DFT results

Q: What does HSE give for α-CdP2?
A: The volume is 23.5 Å³ per atom.
In the lab, it shows a volume of 23.07 Å³/atom (diffraction).

Q: What does HSE give for SrIn2Se4 (space group Fddd)?
A: The calculated band gap is 2.55 eV.

Task: estimate the r2SCAN+rVV10 result for Ca4Te3S (space group P4/mmm).
Answer: bulk modulus 45 GPa

Task: estimate the r²SCAN result for Dy6IrO12 (space group R-3).
Answer: density 8.84 g/cm³ and energy above competing phases -27 meV/atom

Q: What does r²SCAN give for Ir3Ge7-type Mo3Sb7?
A: The net magnetic moment is 0.00 μB per atom.

Task: estimate the r2SCAN, harmonic result for Zr2AlN (space group P63/mmc) (element: Al).
Answer: root-mean-square displacement of Al along one axis at 298 K by r2SCAN 0.099 Å

Q: What does r²SCAN give for the (100) facet of MgCu4In (space group F-43m)?
A: The surface energy is 1.31 J/m².

Q: What does a calculation of effective masses (r2SCAN on HSE06's structure, without spin-orbit coupling) give for monoclinic GaAlO3 (space group C2/m)?
A: The holes' distance to the next band at their edge is 0.68 eV.

Task: estimate the r²SCAN result for the (210) facet of CaAgZn (space group Pnma).
Answer: work function 3.16 eV

Q: What does r²SCAN give for Pd5Se2 (space group C2/c)?
A: The volume is 16.4 Å³ per atom.

Task: estimate the Meep, on r2SCAN with the gap of HSE06 result for rhombohedral Al4C3 (space group R-3m).
Answer: wire-grid extinction ratio at 248 nm 19.2 dB and wire-grid transmittance at 248 nm 17 %

Q: What does HSE give for K3GdI6 (space group C2)?
A: The calculated least direct gap is 4.36 eV and the calculated band gap with spin-orbit coupling is 3.81 eV.

Task: estimate the G0W0 from r2SCAN, with spin-orbit coupling where it matters, at 300 K result for InAl7N8 (space group Cm).
Answer: density-of-states mass of the holes by G0W0 2.63 mₑ

Task: estimate the r²SCAN result for Cd2Ge2As3P (space group C2).
Answer: volume 24.6 Å³ per atom

Q: What does r²SCAN give for chalcopyrite CuAlS2 (space group I-42d)?
A: The lattice thermal conductivity in its best direction at 300 K by the Boltzmann equation in r2SCAN is 7.07 W/(m K).

Q: What does r²SCAN give for the (001) facet of Ca2TmTaO6 (space group Imm2) (remark: perhaps lowered by a distortion)?
A: The surface energy is 1.95 J/m².

Task: estimate the rev-vdW-DF2 result for Pr2NdSi2 (space group P4/mbm) (remark: 4f moments left out).
Answer: net magnetic moment 0.00 μB per atom

Q: What does HSE give for CaTi5O11 (space group Pnma)?
A: The calculated band gap is 4.17 eV.

Task: estimate the Eliashberg theory (on r2SCAN's linear response, with PBEsol's spin-orbit correction) result for PdBi (space group P63/mmc).
Answer: product of λ and the phonons' mean square energy in r2SCAN, with any correction for spin-orbit coupling 42 meV² and logarithmic mean energy of the phonons that couple 8.1 meV

Q: What does r²SCAN give for BaAu4Ga4 (space group I4/m)?
A: The resistivity at 300 K is 38.2 μΩ cm.

Task: estimate the r²SCAN result for ZnGa4As4S (space group R3m).
Answer: lattice thermal conductivity in its best direction at 300 K by the Boltzmann equation in r2SCAN 22.22 W/(m K)

Task: estimate the GGA-PBEsol result for ScAlCO (space group R-3m) (temperature: 300, grain: 20).
Answer: lattice thermal conductivity along c at 300 K by the Boltzmann equation in PBEsol 14.73 W/(m K)

Q: What does r2SCAN+rVV10 give for the (110) facet of MgIn2SnAs4 (space group I-42m)?
A: The surface energy is 0.74 J/m².

Q: What does GGA-PBEsol give for BaZn2O3 (space group Immm)?
A: The volume is 13.1 Å³ per atom.